Ir2InB [Cmcm] | r²SCAN | atomic volume 13.8 Å^3/atom
GaFeMo [I4mm] | r²SCAN (remark: doubtful) | θ_D from the mean sound velocity 469.6 K
Mg2ZrHfN4 [P2/m] | rVV10 (remark: doubtful) | electron band mass 0.36 m0
Pt7Zr4Ge6 [Im-3m], at 10 GPa | r²SCAN | a-axis length 8.180 Å | calculated density 13.15 g/cm³ | mean nearest-neighbour (NN) spacing 2.631 Å | minimum first-shell coordination distance d_min of Zr 2.892 Å | distance from Zr to its farthest first-shell neighbor 2.934 Å | ΔV/V -4.850 %
RhTa [P4/nmm] | r2SCAN+rVV10 (remark: doubtful: it includes the strain energy of another functional's geometry) | E_form -0.43 eV per atom
CaAl2S4 [I422] | HSEsol | calculated band gap 4.44 eV [observed: CaAl2S4 (Fddd): band gap 4.83 eV (single crystal, 13 K, optical absorption)]
PdMoNb6 [Cmmm] | r²SCAN | density of electronic states g(E) within roughly 0.4 eV on either side of the Fermi level 0.787 states/eV per atom | E − E(I4/mmm ordering) -31.04 meV per atom
Ti5AgCo4 [P4/mmm] | PBEsol | compression modulus 162 GPa
Al6Cu5 [Immm] | BEEF-vdW | atomic volume 14.2 Å^3/atom
Al3Rh5 [Cmmm] | r²SCAN | distance from Rh to its farthest first-shell neighbor 3.187 Å
Al4CuCo2Ru [I4/mmm], +0.75% biaxial strain in the (001) plane | r²SCAN | calculated band gap 0.00 eV
SnNi6Sr2 [C2/m] | r²SCAN (remark: doubtful) | a-axis length 9.549 Å | c 5.879 Å
Zr3MgC [Pm-3m] | PET-MAD-S 1.6 (machine-learned potential) | atomic volume 19.3 Å^3/atom
RhCaN [P4_2/mmc] | SevenNet-l3i5 (machine-learned potential) | E_form -0.60 eV per atom
NiCo2 [C2/m] | optPBE-vdW | density of electronic states g(E) within roughly 0.2 eV on either side of the Fermi level 1.098 states/eV per atom | spin polarisation in the vicinity of the Fermi level -72.57 % | largest on-site spin moment 1.658 μ_B
PbAlAgTe4 [I-4] | MACE-MPA-0 (machine-learned potential) | elastic stiffness constant C44 9.08 GPa | polycrystalline Poisson's ratio ν (Hill average) 0.353 | longitudinal wave speed c_L in a polycrystal 2.269 km/s | transverse acoustic velocity v_T in polycrystalline form 1.082 km/s | θ_D from the mean sound velocity 110.2 K
NiPtCo2 [Pmmm] | PBEsol (remark: doubtful) | magnetocrystalline anisotropy K per atom (K > 0 for an easy axis) 0.504 meV per atom | K_MCA (> 0 for an easy axis) 6.884 MJ/m³
Hf2CN [I4_1/amd] | r2SCAN-L | calculated band gap 0.00 eV
ordered Mg0.8Zn0.2Se0.2Te0.8 [Cm], +2.25% biaxial strain in the (001) plane | PBEsol | atomic volume 31.3 Å^3/atom
ZnS [P63/mmc] | r²SCAN | E_form -0.74 eV per atom [observed: ZnS (zinc blende, F-43m): formation enthalpy -1.05 eV/atom (298 K)]
Ni3Pt2Si4 [P3m1] | PBEsol | E_form -0.41 eV per atom
GaIrNbLi [F-43m] | LDA (VWN) | hole conductivity effective mass (directional harmonic mean) 0.233 m0
Ag4Au4Ge [I4/mmm], on the lattice of Au4Ag4Sn | r2SCAN+SOC | density of electronic states g(E) within roughly 0.2 eV on either side of the Fermi level 0.293 states/eV per atom
Ni3PdFe3Mn [Imm2] | SevenNet-l3i5 (machine-learned potential) | atomic volume 12.2 Å^3/atom